Simulation summary

At the r²SCAN level, L12 Co3Ti (space group No. 221) (-1.5% equibiaxial strain in (001)) (remark: doubtful) shows a net magnetic moment μ of 0.70 μB per atom. According to GGA-PBEsol, Cu2InPd2Sn (space group No. 107) (+0.8% equibiaxial strain in (110)) has a lowest zone-centre optic mode frequency (negative when imaginary) of 73.77 cm-1. According to GGA-PBEsol, Cd2GaLiTe4 (space group No. 121) (under an applied pressure of 3 GPa) (remark: without LO-TO splitting) has a highest Γ-point phonon frequency of 374 cm-1. At the GGA-PBEsol level, AlC2N2Zr3 (space group No. 156) shows a ρ of 5.351 g/cm^3, a ⟨dNN⟩ of 2.128 Å, a lattice parameter along the a axis of 3.751 Å, a unit-cell parameter c of 8.982 Å and a mean Zr-site bond distance (CN = 4) of 2.184 Å. According to r²SCAN, CGeSn10 (space group No. 156) has a formation energy per atom of 0.33 eV/atom. At the DFT-LDA level, CsSn4Bi3 (space group P4/mmm) shows an average volume per atom of 35.4 Å3/atom. At the GGA-PBEsol level, AsHInRb (space group No. 156) shows a B0 of 28 GPa. At the GFN1-xTB (tight binding) level, Ge (space group I4/mmm) shows an average volume per atom of 18.4 Å3/atom. When Ge (Fd-3m) is measured, the volume is 22.63 Å³/atom (diffraction). According to optB88-vdW, MoNb (space group No. 74) has a DOS near EF (about ±0.4 eV) of 0.707 states/eV per atom. According to r²SCAN, CrIr5 (space group P-62m) has an average volume per atom of 13.8 Å3/atom. According to SOGGA11, half-Heusler TiPtGe (space group F-43m) (-1% uniaxial strain along [001]) has a computed energy band gap of 0.92 eV. According to GGA-PBEsol, ordered SnS1.5Se0.5 (space group No. 46) (-3% equibiaxial strain in (001)) has a lowest zone-centre optic mode frequency (negative when imaginary) of 49.18 cm-1, an average lattice thermal conductivity at 300 K of 5.149 W m⁻¹ K⁻¹ and a mean phonon thermal conductivity κph at 300 K, excluding phonon-isotope scattering of 5.223 W m⁻¹ K⁻¹. According to GGA-PBEsol, CaF5Ti (space group No. 15) has a maximum local spin moment of 0.730 Bohr magnetons. At the SevenNet-0+D3(BJ) (machine-learned potential) level, BaSe3Si (space group No. 12) shows a formation energy per atom of -1.18 eV/atom. According to GW (G0W0 from PBEsol), ordered Cu2Sn0.5Si0.5S3 (space group No. 8) (-3.6% equibiaxial strain in (001)) has a computed minimum direct band gap of 0.951 eV. As measured, unstrained Cu2Sn0.5Si0.5S3 (alloy, Cc) has a band gap of 1.4 eV. At the PET-OMAD-S (machine-learned potential) level, polar orthorhombic hafnia (space group No. 29) (+1% [100] uniaxial strain) shows an energy relative to the unstrained structure of 1.036 meV atom⁻¹ and a uniaxial stress σ (positive in tension) of 3.076 GPa. At the r2SCAN+SOC level, ScTa3Zr2 (space group No. 189) shows a formation energy per atom of 0.24 eV/atom. At the PBEsol0 level, AsRbSn (space group No. 160) (at the lattice parameters of KSnAs) shows a computed minimum direct band gap of 1.483 eV. According to HSE, InAl2GaAs2Sb2 (space group Pm) (+1.5% biaxial strain in the (010) plane, other dimensions held) has a computed energy band gap of 0.60 eV. According to GGA-PBEsol, calcite-type gallium borate (+0.8% [0001] uniaxial strain) has an energy relative to the unstrained structure of 0.316 meV atom⁻¹ and a uniaxial stress σ (positive in tension) of 1.835 GPa. At the HSE level, B7N6As (space group R3m) shows a computed energy band gap of 0.00 eV. At the LAK level, PbZnTe2 (space group P-4m2) shows a mh* (harmonic average over directions) of 0.519 m0. According to r2SCAN+SOC, Hf2PtTi3 (space group No. 166) has a formation energy per atom of -0.49 eV/atom. According to HSE, B2NP (space group R3m) (+4.5% biaxial strain in the (10-10) plane, other dimensions held) has a computed energy band gap of 0.85 eV. According to optB88-vdW, rutile germania (space group No. 136) has a computed energy band gap of 0.56 eV. Experiment gives it a band gap of 4.68 eV (rutile, 10 K, optical absorption). According to HSE, MgSiZn (space group No. 216) has a Poisson's ratio (Hill) of 0.288, a polycrystalline longitudinal elastic wave velocity vl of 5.606 km/s, a speed of sound (shear waves, polycrystal) of 3.058 km/s and a Debye temperature from elastic constants of 387.8 K. According to PET-OMat-S (machine-learned potential), S4Te3Zn7 (space group No. 160) has a B0 of 53 GPa. According to GGA-PBEsol, B2Co2Ta (space group No. 139) (remark: without LO-TO splitting) has a highest Γ-point phonon frequency of 672 cm-1. At the HSE06+D3(BJ) level, TaPt2SSe5 (space group P3m1) (at 3 GPa) shows a DOS near EF (about ±0.2 eV) of 0.238 states/eV per atom. According to MACE-MPA-0 (machine-learned potential), ordered MgSbS2Br0.5Cl0.5 (space group No. 8) has a formation energy per atom of -0.98 eV/atom. At the GGA-PBEsol level, Nb2TaTiSi2 (space group Immm) shows an average volume per atom of 15.8 Å3/atom. According to GGA-PBEsol, GaGe2Mn2Zn (space group No. 63) has a DOS near EF (about ±0.4 eV) of 0.395 states/eV per atom, a spin polarisation of the electronic states near the Fermi level of -22.34 %, a Hill shear modulus of 71.37 GPa, a VRH-averaged elastic modulus E of 181.1 GPa, a highest Gamma-point phonon wavenumber of the calculated cell of 297.0 cm-1 and a maximum local spin moment of 2.028 Bohr magnetons.